formula & space group & system & method & result & lab value \\
\hline
NiCuAl & P3m1 & - & r²SCAN & ρ × λ (directional average) 8.734 10⁻¹⁶ Ω m²; basal-plane ρλ 9.110 10⁻¹⁶ Ω m²; bulk resistivity × MFP, c direction 8.067 10⁻¹⁶ Ω m²; Poisson's ratio ν$_{H}$ in the Hill approximation 0.327; longitudinal acoustic velocity (polycrystalline average) 5.829 km s⁻¹; polycrystalline shear wave velocity 2.957 km s⁻¹ & - \\
B2 CoAl & Pm$\bar{3}$m & - & r²SCAN & ρ(300 K) 3.5 μΩ cm & resistivity 16.6 μΩ cm \\
delafossite CuRhO$_{2}$ & - & +1.6% biaxial strain in the (0001) plane & MACE-MPA-0+D3(BJ) (machine-learned potential) & average volume per atom 12.1 Å^3/atom & unstrained CuRhO2 (R-3m): volume 11.71 Å³/atom (diffraction) \\
MgGa$_{2}$GeN$_{4}$ & I$\bar{4}$ & - & PET-OMAD-S (machine-learned potential) & average volume per atom 11.5 Å^3/atom & - \\
CSi7 & P-4m2 & - & GGA-PBE & D(E) averaged from about 0.2 eV below to about 0.2 eV above E$_{F}$ 0.029 states/eV per atom & - \\
NaNCO & R3m & - & GGA-PBEsol & average volume per atom 14.3 Å^3/atom & volume 13.93 Å³/atom (diffraction) \\
WMoGe & R3m & - & PET-OMat-S (machine-learned potential) & average volume per atom 16.0 Å^3/atom & - \\
Co$_{2}$P & Fm$\bar{3}$m & - & r²SCAN & average volume per atom 11.2 Å^3/atom & Co2P (Pnma): volume 10.92 Å³/atom (diffraction) \\